In the lab, Sn3N4 (Fd-3m) shows a = 9.037 Å (powder, neutron diffraction). Calculations on spinel Sn3N4 in Fd-3m with optB88-vdW yield a lattice parameter along the a axis of 9.124 angstrom. With vdW-DF2, we obtain for rhombohedral manganese bismuth telluride in R$\bar{3}$m a bulk modulus B$_{0}$ of 24 GPa. In experiments on Ga2S3 (Cc), a = 11.121, b = 6.409, c = 7.012 Å (powder, synchrotron X-ray diffraction, on the paper's own axes). With RPBE, we obtain for monoclinic gallium(III) sulfide in Cc a lattice parameter along the a axis of 11.729 angstrom, a b of 6.690 angstrom, a unit-cell parameter c of 7.220 angstrom and a unit cell parameter beta of 121.12 deg. With PBEsol, we obtain for post-perovskite CaPtO$_{3}$ a bulk modulus B$_{0}$ of 165 GPa. Experimentally, ZrNi5 (F-43m) has a = 6.702 Å (C15b). Calculations on C15b ZrNi$_{5}$ with r2SCAN yield a lattice parameter along the a axis of 6.647 angstrom. Experimentally, BiOBr (P4/nmm) has a volume of 20.64 Å³/atom (diffraction). With vdW-DF-cx, we obtain for tetragonal bismuth oxybromide in P4/nmm a V/N of 20.8 Å³ per atom. With G₀W₀@PBE, we obtain for double perovskite barium zinc tungstate (using the r²SCAN-relaxed structure) a calculated direct gap E$_{g}$^dir of 4.69 eV. Calculations on monoclinic CuHg(SeO$_{3}$)$_{2}$ in P2$_{1}$/c with optB88-vdW yield a lattice parameter along the a axis of 7.681 angstrom, a b of 10.467 angstrom, a unit-cell parameter c of 7.441 angstrom and a unit cell parameter beta of 94.22 deg.